Calculated properties

HSE06@PBE predicts that the (11-20) surface of Al2AsP (P3m1) (11.9 Å film) has an ionization energy of 5.90 eV.
optB88-vdW predicts that the (11$\bar{2}$0) surface of trigonal GeSi$_5$ (P3m1, #156) (3.9 Å film, hydrogen-capped) has an ionization energy of 5.32 eV.
PBE predicts that the (11$\bar{2}$0) surface of trigonal ordered ZnSe$_{0.5}$S$_{0.5}$ (P3m1, #156) (9.7 Å film) has an ionization energy of 5.77 eV.
HSE06@PBE predicts that a (001) film of KI (about 11 Å thick, with Cs for the outermost K) has an ionization energy of 5.66 eV.
SCAN gives the (111) surface of antifluorite Mg2Ge (Fm-3m) (7.3 Å film) an ionization energy of 3.44 eV.
revPBE+D3(BJ) gives an isolated sheet of arsenious sulfide (As$_2$S$_3$) an ionization energy of 5.64 eV.
PBEsol predicts that the (010) surface of monoclinic Ge$_2$SiN$_4$ (P2$_1$/m, #11) (7.6 Å film) has an ionization energy of 5.92 eV.
PBEsol gives the (11$\bar{2}$0) surface of rhombohedral indium trifluoride (InF$_3$) (R$\bar{3}$c, #167) (13.5 Å film) an ionization energy of 9.59 eV.
PBE gives the (100) surface of HfO2 (P42/nmc) (10.8 Å film) (remark: doubtful: the cells may differ in a second way, such as a distortion that only some of them made, so their differences needn't come from the stated change) an ionization energy of 5.88 eV.
rev-vdW-DF2 predicts that an isolated sheet of hexagonal tungsten(IV) sulfide (WS$_2$) (P6$_3$/mmc, #194) (3 layers) has an ionization energy of 5.34 eV. When WS2 (R3m) is measured, the ionisation energy is 5.74 eV (film, 1 layer).
LDA predicts that the (010) surface of orthorhombic K$_4$HfCS$_6$ (Imm2, #44) (17.0 Å film) has an ionization energy of 4.64 eV.
PBEsol predicts that the (100) surface of stishovite (silicon(IV) oxide) (8.5 Å film) has an ionization energy of 8.63 eV. When SiO2 (amorphous) is measured, the ionisation energy is 9.4 eV.
LDA gives the (100) surface of orthorhombic magnesium germanium nitride (5.6 Å film) an ionization energy of 5.07 eV.
PBE+D4 gives the (010) surface of orthorhombic GaAl$_2$As$_3$ (Imm2, #44) (6.0 Å film) an ionization energy of 4.98 eV.
r2SCAN gives a sheet of CdCl2 an ionization energy of 8.38 eV.
vdW-DF-cx predicts that an isolated sheet of monoclinic Bi$_4$InSbTe$_9$ (Cm, #8) (1 layer) (remark: doubtful) has an ionization energy of 5.22 eV.
PBEsol gives the (111) surface of cubic calcium dichloride (CaCl$_2$) (Fm$\bar{3}$m, #225) (3.8 Å film) an ionization energy of 7.34 eV.
r2SCAN predicts that an isolated sheet of La$_2$O$_2$Bi$_2$SeS$_3$ (remark: doubtful) has an ionization energy of 5.52 eV.
PBEsol gives a film with its surfaces parallel to the (11$\bar{2}$0) planes of CaPbTe$_2$ (about 9 Å thick ({110} on the underlying cubic axes)) an ionization energy of 4.72 eV.
PBEsol predicts that the (010) surface of monoclinic Ga$_2$AlP$_2$As (Cm, #8) (7.8 Å film) has an ionization energy of 5.36 eV.
HSE06@PBE predicts that an isolated sheet of orthorhombic ordered GeSe$_{0.5}$Te$_{0.5}$ (Pmc2$_1$, #26) (3 layers) (remark: doubtful: the cells may differ in a second way, such as a distortion that only some of them made, so their differences needn't come from the stated change) has an ionization energy of 4.04 eV.
PBE predicts that the (11-20) surface of LiGaAsI (R3m) (12.4 Å film) has an ionization energy of 5.03 eV.
HSE06@PBE predicts that the (11$\bar{2}$0) surface of rhombohedral ordered CdS$_{0.5}$Se$_{0.5}$ (R3m, #160) (8.4 Å film) has an ionization energy of 6.43 eV.
rev-vdW-DF2 predicts that a sheet of PbBrI (R3m) (3 layers) (remark: doubtful) has an ionization energy of 6.33 eV.